Task: estimate the LDA result for the niobium palladium silicide NbPdSi (#62) (fixed HfPdSi cell).
Answer: N(E) within ~0.4 eV of EF 0.605 states/eV per atom

Task: estimate the GGA-PBEsol result for Au2BaSeSiTe3 (#1) (ε_[100] = +0.8%, uniaxial) (remark: without LO-TO splitting).
Answer: top zone-centre optical mode 374 1/cm

Task: estimate the r²SCAN result for the yttrium copper arsenide YCu3As2 (#164).
Answer: calculated band gap Eg 0.00 eV

Task: estimate the GGA-PBEsol result for SrGa2O4 (strontium gallate) (#227).
Answer: atomic volume 12.6 Å3/atom
In experiments on SrGa2O4 (P21/c), the volume is 14.42 Å³/atom (diffraction).

Task: estimate the PET-MAD-S 1.6 (machine-learned potential) result for the zirconium germanide Zr2Ge (#129).
Answer: formation energy -0.73 eV/atom

Task: estimate the r²SCAN result for the indium titanium aluminum antimonide InTiAl2Sb4 (#82) (remark: doubtful: the run may have ended in a false, metastable or unconverged electronic or spin state).
Answer: N(E) within ~0.2 eV of EF 0.278 states/eV per atom, spin polarization near EF 99.99 % and highest spin magnetic moment among all atomic sites 0.955 Bohr magnetons

Q: What does SOGGA give for the Ca-Rh-Sn compound CaRh3Sn2 (#183)?
A: The atomic volume is 19.4 Å3/atom.

Task: estimate the PET-OMat-S+D3(BJ) (machine-learned potential) result for the lutetium gallium telluride LuGaTe3 (#36) (fixed ScGaTe3 cell) (remark: without LO-TO splitting).
Answer: top zone-centre optical mode 225 1/cm

Task: estimate the GGA-PBEsol result for Ge4O2SBr2 (C2/m).
Answer: lowest zone-centre optic mode frequency (negative when imaginary) -62.85 1/cm

Q: What does r²SCAN+D4 give for ordered Al1.5In0.5S3 (#8)?
A: The atomic volume is 25.1 Å3/atom.

Task: estimate the HSE06 result for AgAlS2 (silver thioaluminate) (#160).
Answer: calculated minimum vertical band gap 2.822 eV
Experiment gives AgAlS2 (chalcopyrite, I-42d) a band gap of 3.13 eV.

Task: estimate the optPBE-vdW result for Ga4Te3Se (P3m1) (remark: without LO-TO splitting).
Answer: top zone-centre optical mode 273 1/cm